Computed values

| formula | space group | system | method | remark | result | experiment |
|---|---|---|---|---|---|---|
| Co2C | Pnnm | - | MACE-MPA-0 (machine-learned potential) | - | volume 9.2 Å³ per atom | volume = 9.38 Å³/atom (diffraction) |
| CrB4 | Pnnm | - | r2SCAN meta-GGA | - | bulk modulus 282 GPa | bulk modulus = 230 GPa (powder, high-pressure X-ray diffraction) |
| Cs2NaFeH6 | P-3m1 | - | PET-OMat-S (machine-learned potential) | - | formation energy -0.16 eV per atom | - |
| orthorhombic NbPt2 | Immm, no. 71 | (100) face, 5.6 Å thick film | DFT (PBEsol) | - | work function 4.80 eV | - |
| tetragonal Bi2WO6 | P4_2/mnm, no. 136 | neutral hydrogen interstitial, 36-atom supercell, referenced to the pure elements | DFT (PBEsol) | - | formation energy 2.18 eV | - |
| rhombohedral Ba2BiTaO6 | R-3, no. 148 | substitutional niobium impurity at the bismuth site, 1/4 substitution | SCAN+rVV10 | - | net spin moment of the cell 1.999 μB; largest spin moment on one atom 1.335 μB | - |
| hexagonal Ba3Sb2P | P-62m, no. 189 | substitutional tin impurity at the antimony site, 8.33% Sn-doped | HSE06 hybrid DFT | - | net spin moment of the cell 1 μB; largest spin moment on one atom 0.226 μB | - |
| rhombohedral Y4Ag2ZnAl | R-3m, no. 166 | - | PET-OMat-S (machine-learned potential) | without LO-TO splitting | highest zone-center phonon 222 cm⁻¹ | - |
| tetragonal La2Pt4AgGa3 | P-4m2, no. 115 | - | HISS | - | density of states within about 0.4 eV of the Fermi level 0.372 states/eV per atom | - |
| cubic Fe5Al8 | I-43m, no. 217 | substitutional chromium impurity at the iron site (13-fold site), 1/10 substitution | DFT (PBEsol) | - | lattice constant a 8.740 Å; mean distance from the doped site to its 13 nearest neighbours 2.679 Å; change in volume per atom 0.521 % | - |
| monoclinic FeSeS | P2_1/c, no. 14 | substitutional chlorine impurity at the sulfur site, 1/8 substitution | r²SCAN+rVV10 | doubtful: it includes the strain energy of another functional's geometry | substitution energy 1.09 eV | - |
| RaS2 | C2/c | (010) surface, 7.2 Å film | DFT (PBEsol) | - | surface energy 0.60 J/m² | - |
| SrAgGe3 | I4mm | neutral Ag vacancy, 25-atom cell | optPBE-vdW | - | density of states within about 0.4 eV of the Fermi level 0.335 states/eV per atom | - |
| orthorhombic LiO3 | Imm2, no. 44 | (010) face, 12.4 Å thick film | TASK | - | work function 6.36 eV | - |
| rhombohedral CoPt3Cu3 | R3m, no. 160 | - | r2SCAN meta-GGA | - | formation energy 0.04 eV per atom | - |
| GaAlS2Se | Cm | (010) surface, 5.6 Å film | r²SCAN+rVV10 | doubtful: the cells may differ in a second way, such as a distortion that only some of them made, so their differences needn't come from the stated change | electron affinity 4.01 eV | - |
| cubic ZrAuNi4 | F-43m, no. 216 | - | SevenNet-0 (machine-learned potential) | - | formation energy -0.41 eV per atom | - |
| orthorhombic Fr2Te3 | Cmc2_1, no. 36 | - | rMS-RPBEl | - | hole mass (harmonic mean over directions) 1.615 m_e | - |
| trigonal GeTe | P3m1, no. 156 | 2D sheet, 1L | r²SCAN+rVV10 | - | mean distance to the nearest neighbour 2.729 Å; height between the outermost atoms 1.546 Å; lattice constant a 3.896 Å | - |
| tetragonal Pt5GaBi | P4/mmm, no. 123 | - | r²SCAN+SOC | - | density of states within about 0.4 eV of the Fermi level 0.411 states/eV per atom | - |
| triclinic Fe2Ir5Rh5 | P-1, no. 2 | - | DFT-LDA | not the ground state | density of states within about 0.4 eV of the Fermi level 1.165 states/eV per atom; spin polarisation near the Fermi level 4.12 %; largest spin moment on one atom 2.234 μB | - |
| trigonal Ca2PbI6 | P-31m, no. 162 | 2D sheet, 1L | r²SCAN+D3(BJ) | - | ionization energy 6.77 eV | - |
| tetragonal Ni2AgAl3 | P4/mmm, no. 123 | - | DFT (PBEsol) | - | density of states within about 0.4 eV of the Fermi level 0.324 states/eV per atom; shear modulus (Hill average) 55.54 GPa; Young's modulus (Hill average) 147.7 GPa; elastic constant C11 206.8 GPa; elastic constant C12 110.7 GPa; elastic constant C13 129.5 GPa | - |
| tetragonal Hf2Ge | I4/mcm, no. 140 | substitutional magnesium impurity at the germanium site, 1/8 substitution | r2SCAN meta-GGA | - | density of states within about 0.4 eV of the Fermi level 0.495 states/eV per atom | - |